With PW91, we obtain for intermetallic Ta2Mo4Co7 (R3m) an electronic density of states near the Fermi level (within about 0.4 eV) of 1.182 states/eV per atom, a DOS spin polarization near E_F of -3.49 % and a largest local magnetic moment (spin contribution) of 0.759 μ_B.
In the lab, Nb2O5 (phase not stated) shows a band gap of 3.4 eV (n-type). Calculations on Nb2O5 (niobium oxide) (Pmmn) with DFT (PBE) yield a calculated bandgap of 2.08 eV.
In experiments on BaTiO3 (P4mm), the volume is 12.81 Å³/atom (298 K, diffraction). With MACE-MPA-0 (machine-learned potential), we obtain for tetragonal perovskite BaTiO3 a volume per atom of 13.4 Å3/atom.
Calculations on intermetallic TaRhCo2 (P4/mmm) with SevenNet-0 (machine-learned potential) yield a lowest zone-centre optic mode frequency (negative when imaginary) of 61.08 1/cm.
With DFT (PBE), we obtain for CoNiSi4 (cobalt nickel silicide) (R-3m) an electronic density of states near the Fermi level (within about 0.2 eV) of 0.195 states/eV per atom.
In the lab, Fe1.5Ge (alloy, Ni2In type, P63/mmc) shows a saturation moment per atom of 0.84 μB. With DFT (PBEsol), we obtain for Fe3Ge2 (iron germanide) (P-6m2) a magnetic moment per atom of 1.06 μ_B/atom.
When SiO2 (phase not stated) is measured, the band gap is 9.0 eV (indirect). Calculations on SiO2 (Ima2) with DFT (PBE) yield a calculated bandgap of 6.68 eV.
Calculations on PtCuSn2 (P-3m1) (+1.6% biaxial strain in the (0001) plane, other dimensions held) with DFT (PBEsol) yield a calculated bandgap of 0.00 eV.
Calculations on Mo2S3Se (P3m1) (uniaxial [1-100] strain of +3%, laterally clamped) with HSEsol (remark: doubtful: it includes the strain energy of another functional's geometry) yield an energy difference ΔE with respect to the unstrained lattice of 17.09 meV per atom.
Calculations on LiInIr4O8 (lithium indium iridium oxide) (F-43m) (under biaxial strain of +2% in the (001) plane, other dimensions fixed) with PET-MAD-S 1.6 (machine-learned potential) yield an energy difference ΔE with respect to the unstrained lattice of 9.215 meV per atom and a mean in-plane stress (negative in compression) of 5.935 GPa.
Measurements on unstrained Si (diamond, Fd-3m) find a hole mass of 0.52 m_e (300 K). Calculations on open-framework Si (Si24) (uniaxial [010] strain of -3.6%, laterally clamped) with SCC-DFTB (tight binding) yield a hole eff. mass (directional harmonic avg.) of 0.388 m_0, an energy difference ΔE with respect to the unstrained lattice of 18.75 meV per atom and a uniaxial stress (tension positive) of -7.763 GPa.
With DFT (PBEsol), we obtain for stannite CuZn2GaS4 (ε_[001] = +1.5%, uniaxial) (remark: without LO-TO splitting) a highest Γ-point phonon frequency of 350 1/cm.
Calculations on HInO2 (Pa-3) (started as Pa-3) with DFT-LDA yield an enthalpy of formation of -1.73 eV/atom.
As measured, Fe0.5Ni0.5 (alloy, Fm-3m) has an ordered moment of 2.54 μB (single crystal, for Fe, 300 K, disordered, neutron scattering). Calculations on intermetallic FeNi (R-3m) with DFT (PBEsol) yield an electronic density of states near the Fermi level (within about 0.2 eV) of 0.910 states/eV per atom, an average v_F of 3.485 10⁵ m/s, a DOS spin polarization near E_F of -45.76 % and a largest local magnetic moment (spin contribution) of 2.399 μ_B.
With DFT (PBE), we obtain for ScNbO4 (scandium niobium oxide) (P-4m2) a volume per atom of 10.8 Å3/atom.
As measured, Fe2O3 (R-3c) has a volume of 10.09 Å³/atom (diffraction). Calculations on α-Fe2O3 with DFT (PBE) (remark: doubtful: the run may have ended in a false, metastable or unconverged electronic or spin state) yield a volume per atom of 10.2 Å3/atom.
Calculations on TiNiCoAl (P4mm) with rSCAN (remark: doubtful: it includes the strain energy of another functional's geometry) yield an enthalpy of formation of -0.53 eV/atom.
Calculations on CsCoAsO4 (Pna21) with PBE+U yield a magnetic moment per atom of 0.00 μ_B/atom.
With DFT (PBEsol), we obtain for intermetallic LaCo5 (Cccm) a calculated bandgap of 0.00 eV.
Calculations on Nb4C3Hf (P63/mmc) ((0001)-plane biaxial strain: +3%) with DFT (PBEsol) yield an electronic density of states near the Fermi level (within about 0.4 eV) of 0.636 states/eV per atom, an energy difference ΔE with respect to the unstrained lattice of 33.33 meV per atom and a mean in-plane stress (negative in compression) of 13.18 GPa.
Calculations on SnTiC2 (tin titanium carbide) (R-3m) (external pressure of 1.5 GPa) with DFT (PBE) yield a volume per atom of 12.0 Å3/atom.
With SCAN, we obtain for Hf2Si2SeS (P4mm) (+1.5% uniaxial strain along [001]) an energy difference ΔE with respect to the unstrained lattice of 0.621 meV per atom and a uniaxial stress (tension positive) of 0.804 GPa.
Calculations on TiNbN2 (Fd-3m) with MACE-MPA-0 (machine-learned potential) yield an enthalpy of formation of -1.38 eV/atom.
Calculations on trigonal Rb2GeF6 with DFT (PBE) yield a calculated bandgap of 5.77 eV.